Computed values

- monoclinic Li₇Cu in C2/m, monoclinic: DFT (LDA) (remark: doubtful: it includes the strain energy of another functional's geometry) formation energy 0.02 eV per atom
- tetragonal PbTaNO₂ in P4mm, tetragonal: RPA@r²SCAN formation energy -1.70 eV per atom
- tetragonal GeTe₃ in P4/mmm, tetragonal: SCAN+rVV10 formation energy 0.03 eV per atom
- monoclinic FeCo₃Ru₄Ni₆ in Pm, monoclinic: DFT (r2SCAN) formation energy 0.15 eV per atom
- Cs3AgGe4 in Pmmn: DFT-PBEsol formation energy -0.23 eV per atom
- rock-salt tin(II) sulfide in Fm3̄m, cubic: DFT (r2SCAN) formation energy -0.41 eV per atom; vs observed: SnS (Pnma): formation enthalpy -100 kJ/mol, or -0.5182 eV/atom (298 K)
- hexagonal titanium mononitride in P6₃/mmc, hexagonal: DFT (r2SCAN) formation energy -1.75 eV per atom; vs observed: TiN (NaCl type, Fm-3m): formation enthalpy -336 kJ/mol (298 K)
- tetragonal K₃O₄F in I4/mmm, tetragonal: DFT (r2SCAN) formation energy -1.35 eV per atom
- Ag3BrI2 in Imm2: DFT (LDA) formation energy -0.41 eV per atom
- auricupride (Cu₃Au): r²SCAN-L formation energy -0.02 eV per atom; vs observed: formation enthalpy -29 kJ/mol (320 K)
- monoclinic Mg₂LaTaO₆ in C2/m, monoclinic: DFT (r2SCAN) formation energy -3.14 eV per atom
- HfMoZr2Si4 in Pmmm: DFT (r2SCAN) formation energy -0.36 eV per atom